Simulation summary

r2SCAN+rVV10 gives tetragonal SrIr2BP (I4mm) a total magnetic moment per atom of 0.00 Bohr magnetons per atom.
DFT (r2SCAN) gives cubic CaGa (Pm-3m) a mass density of 3.75 g/cm3, an energy relative to the most stable decomposition products of 57 meV atom⁻¹, a crystal binding energy relative to isolated atoms of 2.94 eV/atom and an electronic density of states at the Fermi level N(E_F) of 0.43 per eV per atom.
PBEsol, with HSE06's band energies gives rhombohedral CsInO2 (R-3m) (carriers: electrons) a best-axis electron mobility from a full-matrix-element calculation of 150 cm2/V·s, a μ_e ⊥ c (tetragonal, trigonal or hexagonal) of 150 cm2/V·s, a mobility of electrons along the unique axis c of a uniaxial crystal of 110 cm2/V·s, a μ(m*_DOS/m_0)^(3/2) for electrons of 22 cm2/V·s, a momentum relaxation time τ_m of electrons of 24 fs and an n-type Seebeck coefficient magnitude predicted by that model for 10¹⁸ carriers/cm³ of 290 μV K⁻¹.
G0W0@r2SCAN gives rock-salt RbH a calculated difference between the direct and fundamental G0W0 band gaps without excitonic effects of 0.00 eV.
DFT (r2SCAN) predicts that Li4TiGeO6 (C2/c) has a cell volume per atom of 8.6 Å³/atom.
hybrid DFT (HSE06) gives orthorhombic NaSiPS (I212121) a calculated band gap of 2.51 eV.
DFT (r2SCAN) gives orthorhombic Ta3Ir3ZnSb2 (Imm2) an ion-clamped dielectric constant (r²SCAN) of 17.32.
hybrid DFT (HSE06) gives monoclinic AgAuCl4 (C2/c) a calculated band gap of 1.86 eV.
DFT (r2SCAN) gives rhombohedral Sc2ZrB4H2 (R-3m) a cell volume per atom of 9.7 Å³/atom.
hybrid DFT (HSE06) predicts that Ac2ZnO4 (I4/mmm) has a calculated minimum direct band gap of 2.80 eV and a mass density of 8.67 g/cm3.
r2SCAN+rVV10 gives BaAg2Au2Sb2 (R-3m) a cell volume per atom of 24.0 Å³/atom.
a learned potential, at 300 K with vibrations, on a structure that the potential relaxed and DFT didn't predicts that LuGaTe2 (Fd-3m) has a vibrationally corrected equilibrium volume at room temperature (machine learning interatomic potential) of 30.13 Å³/atom.
a fit to the RPA's screening (on r2SCAN's bands) predicts that rhombohedral CdGaSbSe (R3m) has an inverse screening radius of 1.16 Å⁻¹.
r2SCAN+rVV10 gives orthorhombic SnNBr (Pmmn) a calculated Kane parameter E_p for the transition across the lowest direct bandgap of 0.88 eV and a calculated absorption onset relative to the band gap of 0.77 eV.
r2SCAN+rVV10 gives tetragonal BaAgSeF (P4/nmm) a mass density of 6.47 g/cm3, an energy relative to the most stable decomposition products of -64 meV atom⁻¹ and a crystal binding energy relative to isolated atoms of 4.53 eV/atom.
DFT (r2SCAN) gives orthorhombic PbLuCuSe2S (Cmcm) an ion-clamped dielectric constant (r²SCAN) of 10.26.
DFT (r2SCAN) gives orthorhombic RbNbB2O6 (Pmn21) a cell volume per atom of 14.1 Å³/atom. When RbNbB2O6 (Pc) is measured, the volume is 13.71 Å³/atom (diffraction).
hybrid DFT (HSE06) gives monoclinic NaMoO3F (P21/m) an optical dielectric constant of 2.95, a lowest optical phonon frequency at Γ of 73 cm⁻¹ and an ω_max(Γ) with LO–TO splitting of 1063 cm⁻¹.
r2SCAN+D4 predicts that rhombohedral Lu2CBr2 (R-3m) has a mass density of 7.78 g/cm3 and an energy relative to the most stable decomposition products of -77 meV atom⁻¹.
DFT (r2SCAN) predicts that orthorhombic SrClF (Pnma) has a cell volume per atom of 19.5 Å³/atom. Experimentally, SrClF (P4/nmm) has a volume of 19.74 Å³/atom (diffraction).
DD-r2SCANH gives triclinic Li5Ca9(BO3)7F2 (P1) a calculated band gap of 8.09 eV.
r2SCAN, of the electrons alone, at long wavelengths predicts that tetragonal ZnGeTe5 (I-4) has an optical anisotropy Δn of 0.659 and an index of refraction (n) of 3.820.
DFT (PBEsol) gives tetragonal YNi2Si2 (I4/mmm) a bulk resistivity at room temperature of 16.3 μΩ cm.
r2SCAN with spin-orbit coupling gives orthorhombic Sb2S2BrCl (Pmn21) a spin splitting at the top of the valence band with the r2SCAN meta-GGA of 11 meV, a CBM spin splitting (r2SCAN) of 16 meV and a r2SCAN VBM valley splitting of 11 meV.